At the r²SCAN level, ordered Hf0.5Ti0.5Ge (#10) shows a volume of 17.4 Å³/atom.

According to r²SCAN, cubic rhenium trioxide (#221) (+0.5% uniaxial strain along [111]) has a resistivity times mean free path, ρλ (in the basal plane) of 13.12 10⁻¹⁶ Ω m², a resistivity times mean free path, ρλ (along c) of 12.84 10⁻¹⁶ Ω m², an energy relative to the unstrained cell of 0.212 meV/atom and a uniaxial stress, positive in tension of 1.024 GPa.

According to r²SCAN, the magnesium silver chloride MgAgCl3 (#162) (-1.2% biaxial strain in the (11-20) plane) (remark: without LO-TO splitting) has a top optical phonon of 298 cm-1.

At the r²SCAN level, Co2YSiP (#107) (remark: without LO-TO splitting) shows a top optical phonon of 395 cm-1.

At the HSE level, the cesium potassium bismuth fluoride CsK2BiF6 (#146) (at 6 GPa) shows a computed smallest direct gap of 6.293 eV.

According to LDA+U, CdZrSeO6 (P312) has a lowest optical phonon at the zone centre (negative if imaginary) of -35.59 cm⁻¹, a mean electronic relative permittivity of 4.796 and a long-wavelength refractive index (mean over directions) of 2.190.

According to r²SCAN, intermetallic Zr3Au2In (#123) has a volume of 20.3 Å³/atom.

At the rVV10 level, hexagonal Sb2Te (P-3m1) (-1.6% uniaxial strain along [1-100]) shows a lowest optical phonon at the zone centre (negative if imaginary) of 25.25 cm⁻¹.

At the LAK level, intermetallic MgMoIr2 (#123) shows a density of states within about 0.2 eV of the Fermi level of 0.515 states/eV per atom and a mean Fermi velocity of 6.410 10⁵ m/s.

According to GGA-PBEsol, the sodium strontium lanthanum selenide NaSr2LaSe4 (#10) has a lowest optical phonon at the zone centre (negative if imaginary) of 60.99 cm⁻¹, a mean electronic relative permittivity of 5.878 and a long-wavelength refractive index (mean over directions) of 2.424.

At the r2SCAN+D4 level, Ba5SeS3Te (#8) shows a computed smallest direct gap of 2.288 eV.

According to HSE, GaHg2CuTe3S (#8) has a volume of 28.9 Å³/atom.

At the HSE level, the indium bismuth antimonide In4BiSb3 (#107) (at 1.5 GPa) shows a computed band gap of 0.00 eV.

According to BLYP, corundum-type Mn2O3 (R-3c) has a net moment of 1.49 μB/atom.

At the r2SCAN+D3(BJ) level, InPS3 (#12) shows a volume of 21.5 Å³/atom.

At the PET-OMat-S (machine-learned potential) level, the magnesium calcium selenide MgCaSe2 (#160) shows a lowest optical phonon at the zone centre (negative if imaginary) of 39.62 cm⁻¹, a mean lattice thermal conductivity at 300 K of 4.806 W/(m K), a lattice thermal conductivity across the c axis at 300 K of 5.468 W/(m K), a lattice thermal conductivity along the c axis at 300 K of 3.479 W/(m K) and a mean lattice thermal conductivity at 300 K with a single isotope of each element of 4.929 W/(m K).

According to r²SCAN, WO3 (P-421m) (-0.75% biaxial strain in the (001) plane) has a volume of 13.9 Å³/atom. Measurements on unstrained WO3 (P21/c) find a volume of 13.24 Å³/atom (diffraction).

At the GGA-PBEsol level, the lithium silver selenide LiAgSe (#67) shows a static permittivity of 8.9.

According to LC-ωPBE, AlIn2AsSb2 (#156) (+2% biaxial strain in the (0001) plane, other dimensions held) has a computed smallest direct gap of 4.447 eV, an energy relative to the unstrained cell of 11.20 meV/atom and a mean in-plane stress, positive in tension of 2.955 GPa.

At the SCAN level, Hg2Pb2TeSe3 (Fmm2) (remark: doubtful: the gap is so narrow that the bands may be inverted) shows a mean electron mass of 0.21 m_e.

At the PET-OMAD-S (machine-learned potential) level, the scandium indium sulfide ScInS2 (#160) shows a shear modulus (Hill average) of 27.43 GPa, a Young's modulus (Hill average) of 69.66 GPa, an elastic constant C11 of 86.49 GPa, an elastic constant C12 of 27.58 GPa, an elastic constant C13 of 29.10 GPa and an elastic constant C33 of 112.9 GPa.

At the GGA-PBEsol level, intermetallic V4Mn2Ir5Ru (#139) (remark: doubtful: the cell and its end members may not have kept one structure) shows an energy of mixing from V2MnRu3 and V2MnIr3 in the P4/mmm structure of -1.090 meV/atom.

According to BLYP, intermetallic TiNb2 (#63) has a density of states within about 0.2 eV of the Fermi level of 1.578 states/eV per atom.

At the GGA-PBEsol level, the lanthanum scandium indium nitride LaSc2In3N6 (#156) shows a computed band gap of 0.69 eV.